First-principles data

With EAM (force field), we obtain for MoW in Ama2 (biaxially strained by -0.8% in the (010) plane) a mean atomic volume of 16.4 Å^3/atom.
Calculations on AlIn4P5 in R3m (biaxially strained by -3% in the (0001) plane) with LDA yield a mean atomic volume of 22.9 Å^3/atom.
Calculations on Au3Ni5 in I4/mmm (biaxially strained by -3% in the (110) plane) with EAM (force field) yield a mean atomic volume of 13.0 Å^3/atom.
Calculations on ZnInAs in F-43m with PBEsol yield a mean atomic volume of 23.1 Å^3/atom.
With RPBE+D3, we obtain for B4N3As in P-6m2 a mean atomic volume of 11.7 Å^3/atom.
Calculations on AlScLa2O6 in I4/m with PBEsol yield a mean atomic volume of 11.9 Å^3/atom.
With PBEsol, we obtain for Zn5Mg2O7 in R3m (biaxially strained by +0.5% in the (10-10) plane) a mean atomic volume of 11.9 Å^3/atom.
Calculations on Cd4SSe2Te in Pmm2 with PET-OMAD-S (machine-learned potential) yield a mean atomic volume of 28.7 Å^3/atom.
Calculations on Nb2TiHf3N6 in C2/m (-1.5% strain applied along the [001] axis) with PET-OMat-S (machine-learned potential) yield a mean atomic volume of 11.1 Å^3/atom.
Calculations on W2MoS9 in Cmmm (at p = 1 GPa) with GFN1-xTB (tight binding) yield a mean atomic volume of 27.2 Å^3/atom.
With PET-OMAD-S (machine-learned potential), we obtain for Cr2Nb2CN in P4mm (+1.5% strain applied along the [100] axis) a mean atomic volume of 11.2 Å^3/atom.
Calculations on LiNaO in F-43m with PBE yield a mean atomic volume of 11.9 Å^3/atom.
With PBEsol, we obtain for ZrMoN2 in R-3m (-0.75% biaxial strain in the (0001) plane) a mean atomic volume of 10.7 Å^3/atom.
Calculations on In2GaSb3 in P3m1 (-3% uniaxial strain along [0001]) with PBEsol yield a mean atomic volume of 32.1 Å^3/atom.
With PBE, we obtain for In2Al2P3As in R3m a mean atomic volume of 24.2 Å^3/atom.
Calculations on Al2SrSi2 in P-3m1 (at p = 1 GPa) with AM05 yield a mean atomic volume of 21.8 Å^3/atom.
Calculations on CdI2-type MgI2 in P-3m1 with LDA yield a mean atomic volume of 32.1 Å^3/atom. As measured, it has a volume of 34.18 Å³/atom (150 K, diffraction).
Calculations on PtCdAs2 in R3m with PW91 yield a mean atomic volume of 25.4 Å^3/atom.
Calculations on Cu11Ag3Co2 in P3m1 (-0.8% strain applied along the [0001] axis) with LDA yield a mean atomic volume of 11.9 Å^3/atom.
With PBE, we obtain for Al2InGa2N5 in R3m a mean atomic volume of 10.0 Å^3/atom.
With MACE-MPA-0 (machine-learned potential), we obtain for InSb2AlN4 in P-4m2 a mean atomic volume of 16.2 Å^3/atom.
Calculations on Al2PAs in R3m (-1.5% uniaxial strain along [0001]) with LDA yield a mean atomic volume of 21.0 Å^3/atom.
With PBE, we obtain for Co6NbTa in P4/mmm a mean atomic volume of 12.0 Å^3/atom.
With PBEsol, we obtain for LuGa3O6 in Cm a mean atomic volume of 11.6 Å^3/atom.